DFT results

Crystal & Symmetry & System & Functional & Remark & Result & lab value \\
\hline
DyNaO2 & C2/c & - & r2SCAN & - & lattice contribution to the thermal conductivity at 300 K, maximized over direction (Boltzmann equation, r2SCAN functional) 5.93 W/(m·K) & - \\
MgCdTeS & P3m1 & - & r2SCAN+rVV10 & - & lattice contribution to the thermal conductivity at 300 K, maximized over direction (Boltzmann equation, r2SCAN functional) 7.94 W/(m·K) & - \\
Ni3Ca2O8 & C2/m & - & r2SCAN & - & lattice contribution to the thermal conductivity at 300 K, maximized over direction (Boltzmann equation, r2SCAN functional) 23.15 W/(m·K) & - \\
BeCaO2 & P3121 & temperature: 300, grain: 1 & r2SCAN & - & lattice contribution to the thermal conductivity at 300 K, maximized over direction (Boltzmann equation, r2SCAN functional) 10.57 W/(m·K); isotope-pure κ_ph at T = 300 K, averaged over directions (BTE, r2SCAN) 9.43 W/(m·K); fractional four-phonon contribution to the inverse lifetime of heat-carrying phonons at 300 K from Boltzmann transport theory at the r2SCAN level 3.9 %; phonon MFP at 50% of cumulative κ_L at 300 K from the Boltzmann transport equation with r2SCAN 47.3 nm; κ_L along a at 300 K (BTE, r2SCAN) 8.75 W/(m·K); component of the lattice thermal conductivity tensor along b at 300 K (DFT-r2SCAN, BTE) 8.75 W/(m·K) & - \\
HfSnTe4 & Cmc21 & - & r2SCAN+rVV10 & - & lattice contribution to the thermal conductivity at 300 K, maximized over direction (Boltzmann equation, r2SCAN functional) 4.58 W/(m·K) & - \\
Sr4Se3S & R-3m & - & r2SCAN+rVV10 & - & lattice contribution to the thermal conductivity at 300 K, maximized over direction (Boltzmann equation, r2SCAN functional) 9.09 W/(m·K) & - \\
Bi2TeS2 & Pnma & temperature: 300 & r2SCAN+rVV10 & - & lattice contribution to the thermal conductivity at 300 K, maximized over direction (Boltzmann equation, r2SCAN functional) 1.95 W/(m·K); isotope-pure κ_ph at T = 300 K, averaged over directions (BTE, r2SCAN) 1.06 W/(m·K); fractional four-phonon contribution to the inverse lifetime of heat-carrying phonons at 300 K from Boltzmann transport theory at the r2SCAN level 10.6 %; phonon MFP at 50% of cumulative κ_L at 300 K from the Boltzmann transport equation with r2SCAN 15.9 nm & - \\
MgBa2H6 & P-3m1 & - & r2SCAN & - & lattice contribution to the thermal conductivity at 300 K, maximized over direction (Boltzmann equation, r2SCAN functional) 6.24 W/(m·K) & - \\
CdMg3S4 & P-43m & - & r2SCAN & - & lattice contribution to the thermal conductivity at 300 K, maximized over direction (Boltzmann equation, r2SCAN functional) 12.88 W/(m·K); r2SCAN gain in phonon thermal conductivity at 300 K with all elements monoisotopic 3.4 % & - \\
TbScS3 & Pnma & - & r2SCAN+rVV10 & - & lattice contribution to the thermal conductivity at 300 K, maximized over direction (Boltzmann equation, r2SCAN functional) 2.60 W/(m·K) & - \\
Rb3SbSe4 & Pnma & - & r2SCAN+rVV10 & - & lattice contribution to the thermal conductivity at 300 K, maximized over direction (Boltzmann equation, r2SCAN functional) 0.38 W/(m·K) & - \\
MgIn2N2 & R-3m & - & r2SCAN & - & lattice contribution to the thermal conductivity at 300 K, maximized over direction (Boltzmann equation, r2SCAN functional) 9.87 W/(m·K); r2SCAN gain in phonon thermal conductivity at 300 K with all elements monoisotopic 0.27 % & - \\
Ge2TeSe & R3m & temperature: 300 & r2SCAN+rVV10 & - & lattice contribution to the thermal conductivity at 300 K, maximized over direction (Boltzmann equation, r2SCAN functional) 2.87 W/(m·K); isotope-pure κ_ph at T = 300 K, averaged over directions (BTE, r2SCAN) 2.41 W/(m·K); fractional four-phonon contribution to the inverse lifetime of heat-carrying phonons at 300 K from Boltzmann transport theory at the r2SCAN level 11.0 %; phonon MFP at 50% of cumulative κ_L at 300 K from the Boltzmann transport equation with r2SCAN 9.6 nm; κ_L along a at 300 K (BTE, r2SCAN) 2.87 W/(m·K); component of the lattice thermal conductivity tensor along b at 300 K (DFT-r2SCAN, BTE) 2.87 W/(m·K) & Ge2TeSe (alloy, R3m): thermal conductivity 1 W/(m K) (300 K, less the electrons' part) \\
Be2Ho2SiO7 & P-421m & - & r2SCAN & - & lattice contribution to the thermal conductivity at 300 K, maximized over direction (Boltzmann equation, r2SCAN functional) 8.83 W/(m·K) & - \\
Be2MgTe3 & Cmc21 & temperature: 300 & r2SCAN & - & lattice contribution to the thermal conductivity at 300 K, maximized over direction (Boltzmann equation, r2SCAN functional) 18.36 W/(m·K); isotope-pure κ_ph at T = 300 K, averaged over directions (BTE, r2SCAN) 20.33 W/(m·K); fractional four-phonon contribution to the inverse lifetime of heat-carrying phonons at 300 K from Boltzmann transport theory at the r2SCAN level 11.6 %; phonon MFP at 50% of cumulative κ_L at 300 K from the Boltzmann transport equation with r2SCAN 122.6 nm; κ_L along a at 300 K (BTE, r2SCAN) 15.45 W/(m·K); component of the lattice thermal conductivity tensor along b at 300 K (DFT-r2SCAN, BTE) 17.10 W/(m·K) & - \\
Cu2ZnSnS4 & I-42m & temperature: 300 & r2SCAN & - & lattice contribution to the thermal conductivity at 300 K, maximized over direction (Boltzmann equation, r2SCAN functional) 9.97 W/(m·K); isotope-pure κ_ph at T = 300 K, averaged over directions (BTE, r2SCAN) 9.88 W/(m·K); fractional four-phonon contribution to the inverse lifetime of heat-carrying phonons at 300 K from Boltzmann transport theory at the r2SCAN level 19.2 %; phonon MFP at 50% of cumulative κ_L at 300 K from the Boltzmann transport equation with r2SCAN 183.0 nm; κ_L along a at 300 K (BTE, r2SCAN) 9.97 W/(m·K); component of the lattice thermal conductivity tensor along b at 300 K (DFT-r2SCAN, BTE) 9.97 W/(m·K) & thermal conductivity 3 W/(m K) (300 K, measured total conductivity of a poor electrical conductor) \\
GaMg2AgTe4 & I-42m & - & r2SCAN+rVV10 & - & lattice contribution to the thermal conductivity at 300 K, maximized over direction (Boltzmann equation, r2SCAN functional) 2.59 W/(m·K) & - \\
double perovskite ScCa2SbO6 & - & - & r2SCAN & - & lattice contribution to the thermal conductivity at 300 K, maximized over direction (Boltzmann equation, r2SCAN functional) 7.39 W/(m·K) & - \\
ZnGaPS & R3m & - & r2SCAN & - & lattice contribution to the thermal conductivity at 300 K, maximized over direction (Boltzmann equation, r2SCAN functional) 33.00 W/(m·K); r2SCAN gain in phonon thermal conductivity at 300 K with all elements monoisotopic 4.56 % & - \\
BaSbO2Cl & Cmcm & - & r2SCAN & - & lattice contribution to the thermal conductivity at 300 K, maximized over direction (Boltzmann equation, r2SCAN functional) 7.31 W/(m·K) & - \\
Mg2Te3O8 & C2/c & - & r2SCAN & - & lattice contribution to the thermal conductivity at 300 K, maximized over direction (Boltzmann equation, r2SCAN functional) 3.95 W/(m·K) & - \\
Cr2InKO8 & R-3 & - & r2SCAN & - & lattice contribution to the thermal conductivity at 300 K, maximized over direction (Boltzmann equation, r2SCAN functional) 1.77 W/(m·K); r2SCAN gain in phonon thermal conductivity at 300 K with all elements monoisotopic 0.3 % & - \\
Zn2CdMg2Te5 & I-4m2 & - & r2SCAN & - & lattice contribution to the thermal conductivity at 300 K, maximized over direction (Boltzmann equation, r2SCAN functional) 7.14 W/(m·K); r2SCAN gain in phonon thermal conductivity at 300 K with all elements monoisotopic 2.89 % & - \\
Sc3MoN4 & P-1 & temperature: 300, grain: 20 & r2SCAN & without scattering by electrons & lattice contribution to the thermal conductivity at 300 K, maximized over direction (Boltzmann equation, r2SCAN functional) 23.11 W/(m·K); isotope-pure κ_ph at T = 300 K, averaged over directions (BTE, r2SCAN) 20.88 W/(m·K); κ_L along a at 300 K (BTE, r2SCAN) 23.07 W/(m·K); component of the lattice thermal conductivity tensor along b at 300 K (DFT-r2SCAN, BTE) 20.16 W/(m·K); κ_L along c at 300 K (r2SCAN-BTE) 17.82 W/(m·K) & - \\